First-principles data

Calculations on La6IrSn2(10-10) surface (space group No. 189) (22.0 Å thin film) with r²SCAN yield an average nearest-neighbor distance of 3.147 Å, a separation of the film's two opposite outermost atomic planes of 20.86 Å and a shortest interatomic distance of 2.879 Å.
With HSE06, we obtain for S substituting for O (next to 2 Si) in K2NiF4-type Ca2SiO4 (space group I4/mmm) (1 in 20) a calculated largest energy gap near the Fermi level of 5.318 eV and a calculated gap between the highest occupied and lowest unoccupied levels of 5.318 eV.
Calculations on a free-standing 2D crystal of PtPd2Te3Se3 (space group No. 146) (3 layers thick) with rVV10 yield an electronic DOS in a window of about ±0.2 eV centered on the Fermi energy of 0.425 states/eV per atom.
With r²SCAN, we obtain for Na_K in KBS2 (space group No. 167) (1 of 6 replaced) a substitution energy E_sub of 0.49 eV.
Calculations on the (100) surface of MgHg2S3 (space group Cmc21) (18.4 Å film) with HSE06 yield a calculated smallest direct gap of 2.085 eV.
With PBEsol, we obtain for In_Mg (site 3 of 3) in Mg2ZrPt3 (space group No. 164) (1 of 12 replaced) an electronic DOS in a window of about ±0.4 eV centered on the Fermi energy of 0.486 states/eV per atom.
Calculations on Si2CSn(100) surface (space group No. 42) (16.5 Å thin film) with HSE06 yield a calculated smallest direct gap of 1.312 eV.
With PET-OMAD-S (machine-learned potential), we obtain for Mg2CdZnS4(010) surface (space group No. 8) (8.0 Å thin film) a surface energy σ of 0.48 J/m2.
With HSE06, we obtain for Ca_Sn in L12 Pt3Sn (1 of 8 replaced) an electronic DOS in a window of about ±0.4 eV centered on the Fermi energy of 0.338 states/eV per atom.
Calculations on HgTeCl (space group No. 2) with r2SCAN+D3(BJ)+SOC yield a reciprocal of the direction-averaged inverse hole effective mass of 0.313 m_e.
With LDA, we obtain for neutral V_Ga (next to 1 In and 3 Te) in a sheet of In3Ga3STe5 (60 atoms per supercell) a net μ_spin per cell of 1 Bohr magnetons and a highest spin magnetic moment among all atomic sites of 0.352 Bohr magnetons.
With r²SCAN, we obtain for B20 FeGe an electronic DOS in a window of about ±0.4 eV centered on the Fermi energy of 0.631 states/eV per atom, a spin polarization near EF of -44.65 % and a highest spin magnetic moment among all atomic sites of 2.272 Bohr magnetons. As measured, FeGe (P213) has an ordered moment of 1 μB (cubic B20, for Fe, quoted from earlier work).
With PBEsol, we obtain for VIn3O6 (space group No. 146) a V/N of 12.0 A^3/atom.
Calculations on ScZrSe (space group P4/nmm) with PET-OMat-S (machine-learned potential) yield a V/N of 21.9 A^3/atom.
Calculations on neutral H_i in CoTcCl6 (space group No. 162) (24 atoms per supercell) with TPSSh yield a highest spin magnetic moment among all atomic sites of 2.533 Bohr magnetons.
With HSE06, we obtain for W_Ir in Cu3Au-type TiIr3 (1 of 24 replaced) an electronic DOS in a window of about ±0.4 eV centered on the Fermi energy of 0.456 states/eV per atom.